Simulation summary

In the lab, Al0.5Ga1.5O3 (alloy, monoclinic beta, C2/m) shows a band gap of 5.15 eV (film, XPS energy loss onset). PBE0@PBE gives Ga3AlO6 (Cm, #8) (at a pressure of 9 GPa) a computed bandgap energy of 5.6 eV.

HSE06@PBE predicts that PdZnP4 (Pc, #7) ([001] axis strained uniaxially by -1%) has a computed bandgap energy of 1.0 eV.

BLYP gives NaInClI (P4/mmm, #123) a computed bandgap energy of 1.1 eV.

When In0.5Ga1.5O3 (alloy, monoclinic beta-Ga2O3 type (dominant), C2/m) is measured, the band gap is 4.55 eV (film). HSE06@PBE gives InGa3O6 (R3, #146) a computed bandgap energy of 3.4 eV.

DFT (PBE) predicts that LaSi2NbO8 (I-4m2, #119) ((100) biaxial strain, ε = +1.6%) has a computed bandgap energy of 2.1 eV.

RPBE gives Mg5Co9As7 (P-6, #174) (lattice fixed to that of Mg5Co9P7) a computed bandgap energy of 0.0 eV.

DFT-LDA predicts that GeSi3O8 (C2/m, #12) has a computed bandgap energy of 3.5 eV.

DFT (PBE) gives LaYScAlO6 (R3, #146) ((10-10) biaxial strain, ε = +1.6%) a computed bandgap energy of 4.5 eV.

PBE0 predicts that CdMgSSe (P3m1, #156) has a computed bandgap energy of 3.1 eV.

AM05 predicts that 2H delafossite copper indium oxide (under uniaxial strain of +3% in the [0001] direction, other dimensions fixed) (remark: doubtful: the gap is so narrow that the bands may be crossed or inverted) has a computed bandgap energy of 0.1 eV.

rev-vdW-DF2 predicts that Hf2SeSF4 (P4/mmm, #123) has a computed bandgap energy of 1.0 eV.

When VMoO5 (P4/n) at ambient pressure is measured, the optical gap is 0.9 eV (direct allowed plot, lower of two edges, photoacoustic spectroscopy). optB88-vdW predicts that vanadyl molybdate (I4mm, #107) (at a pressure of 5 GPa) has a computed bandgap energy of 0.0 eV.

DFT-LDA predicts that Tl2SnGeCl6 (Pm, #6) has a computed bandgap energy of 2.5 eV.

DFT (PBEsol) predicts that ScTaNb2Mn2 (Imm2) (-2% biaxial strain in the (001) plane) has a computed bandgap energy of 0.0 eV.

In experiments on FeP2 (Pnnm), the band gap is 0.4 eV (C18). DFT (PBEsol) gives marcasite-type iron diphosphide a computed bandgap energy of 0.4 eV.

HSEsol gives Al4TeSe2S (P3m1) (+2.25% shear strain between [1-100] and [0001]) a computed bandgap energy of 1.2 eV.